First-principles data

C4H14N16O2 (P-1) | HSE06 hybrid DFT | theoretical minimum direct band gap 4.49 eV | theoretical band-gap energy (incl. SOC) 4.49 eV
Cs3SbSe4 (Pnma) | HSE06 hybrid DFT | theoretical minimum direct band gap 2.55 eV | theoretical band-gap energy (incl. SOC) 2.52 eV | theoretical min. direct gap (incl. SOC) 2.52 eV
LiHF2 (R-3m) | HSE06 hybrid DFT | theoretical minimum direct band gap 10.72 eV | theoretical band-gap energy (incl. SOC) 10.66 eV
Rb2NiSnF6 (Fm-3m) | HSE06 hybrid DFT | theoretical minimum direct band gap 4.63 eV | theoretical band-gap energy (incl. SOC) 4.43 eV
beta-aluminium titanate (Cmcm) | GW (G₀W₀@r²SCAN) | theoretical minimum direct band gap 5.96 eV | VBM quasiparticle weight Z 0.78 | Z(CBM) 0.75
NiMn2Cl6 (C2/m) | HSE06 hybrid DFT | theoretical minimum direct band gap 3.78 eV
Ba2Cu2PaS5 (C2/m) | HSE06 hybrid DFT | theoretical minimum direct band gap 1.31 eV
KTl2ScCl6 (R-3) | HSE06 hybrid DFT | theoretical minimum direct band gap 4.91 eV | theoretical band-gap energy (incl. SOC) 4.73 eV | theoretical min. direct gap (incl. SOC) 4.73 eV
C7H4ClFO (P21/c) | HSE06 hybrid DFT | theoretical minimum direct band gap 4.15 eV | theoretical band-gap energy (incl. SOC) 4.11 eV
K2H2P2O6·H2O (P21/c) | HSE06 hybrid DFT | theoretical minimum direct band gap 6.68 eV | theoretical band-gap energy (incl. SOC) 6.68 eV
Ti2Ru3Sb2 (R3m) | GW (G₀W₀@r²SCAN) | theoretical minimum direct band gap 1.09 eV | VBM quasiparticle weight Z 0.74 | Z(CBM) 0.70 | theoretical band-gap energy (incl. SOC) 0.71 eV | theoretical min. direct gap (incl. SOC) 1.07 eV
VOF3 (vanadium(V) oxyfluoride) (Cm) | HSE06 hybrid DFT | theoretical minimum direct band gap 4.88 eV | theoretical band-gap energy (incl. SOC) 4.84 eV
Ga2Te5 (digallium pentatelluride) (C2/m) | GW (G₀W₀@r²SCAN) | theoretical minimum direct band gap 1.30 eV | VBM quasiparticle weight Z 0.76 | Z(CBM) 0.77 | theoretical band-gap energy (incl. SOC) 0.90 eV | theoretical min. direct gap (incl. SOC) 1.17 eV [experiment: Ga2Te5 (I4/m): smallest direct gap 1.36 eV (film, optical absorption corrected for scattering)]
Sn6SiO8 (P63mc) | GW (G₀W₀@r²SCAN) | theoretical minimum direct band gap 3.24 eV | VBM quasiparticle weight Z 0.78 | Z(CBM) 0.80 | theoretical band-gap energy (incl. SOC) 3.19 eV | theoretical min. direct gap (incl. SOC) 3.23 eV
K3Na2I5 (Immm) | HSE06 hybrid DFT | theoretical minimum direct band gap 4.80 eV | theoretical band-gap energy (incl. SOC) 4.46 eV | theoretical min. direct gap (incl. SOC) 4.46 eV
NaLa2CuS4 (Cmcm) | HSE06 hybrid DFT | theoretical minimum direct band gap 2.06 eV | theoretical band-gap energy (incl. SOC) 1.99 eV
SrCo2(AsO4)2 (R-3) | HSE06 hybrid DFT | theoretical minimum direct band gap 4.17 eV
Gd2ZrO5 (Cmcm) | HSE06 hybrid DFT | theoretical minimum direct band gap 5.59 eV
CeMnIrO6 (P-31c) | HSE06 hybrid DFT | theoretical minimum direct band gap 0.53 eV
Ca2SnS4 (Pbam) | r2SCAN meta-GGA | theoretical minimum direct band gap 1.21 eV | theoretical band-gap energy (incl. SOC) 1.13 eV [experiment: Ca2SnS4 (orthorhombic): band gap 2.32 eV]
Ca5PbS6 (C2/m) | HSE06 hybrid DFT | theoretical minimum direct band gap 3.66 eV | theoretical band-gap energy (incl. SOC) 3.32 eV | theoretical min. direct gap (incl. SOC) 3.57 eV
MgInGaS4 (Imma) | HSE06 hybrid DFT | theoretical minimum direct band gap 1.84 eV | theoretical band-gap energy (incl. SOC) 1.84 eV
Rb2Cr2TiSe6 (C2/m) | HSE06 hybrid DFT | theoretical minimum direct band gap 1.38 eV
NaTlSiF6 (P312) | HSE06 hybrid DFT | theoretical minimum direct band gap 6.87 eV | theoretical band-gap energy (incl. SOC) 6.42 eV | theoretical min. direct gap (incl. SOC) 6.55 eV